Simulation summary

[DFT (PBEsol)] rock-salt AgCl [Fm-3m]: volume = 20.2 Å³ per atom; vs measured: volume = 21.33 Å³/atom (diffraction)
[DFT (PBEsol)] CoFe [Cmmm, #65], (100) surface plane, 8.3 Å thick film: work function = 4.21 eV